DFT results

We ran r2SCAN+SOC on RuO2 (P42/mnm) (+1% biaxial strain in the (110) plane) and found that its calculated energy gap is 0.0 eV. When unstrained RuO2 (P42/mnm) is measured, the band gap is 0 eV (a metal, no gap).
We ran DFT (PBEsol) on YSc3Ag4 intermetallic (P4/mmm) (remark: without LO-TO splitting) and found that its ω_max(Γ) is 212 cm^-1.
When TiMoN2 (P-6) is calculated with PET-OMAD-S (machine-learned potential), the atomic volume is 10 Å^3/atom.
We ran SevenNet-l3i5 (machine-learned potential) on Au1 O5 P1 Zr1 (C2/c) and found that its atomic volume is 14 Å^3/atom.
We ran PBEsol+DMFT on Mn2Co3Al intermetallic (Cmmm) ((100) biaxial strain, ε = +0.75%) and found that its maximum dynamically screened moment of a d shell in the paramagnetic state is 3.259 Bohr magnetons and its largest equal-time local magnetic moment of any d shell is 3.481 Bohr magnetons.
We ran DFT (PBEsol) on CuInSiGeO6 (R3) and found that its formation energy per atom is -1.6 eV/atom.
When ScPt8 intermetallic (I4/mmm) is calculated with r2SCAN meta-GGA (remark: without LO-TO splitting), the ω_max(Γ) is 258 cm^-1.
When Te (P3121) (+1.5% shear strain between [0001] and [1-100]) is calculated with PET-OMat-S (machine-learned potential) (remark: without LO-TO splitting), the ω_max(Γ) is 133 cm^-1. When unstrained Te (P3221) is measured, the highest zone-centre phonon is 142 cm⁻¹ (Raman).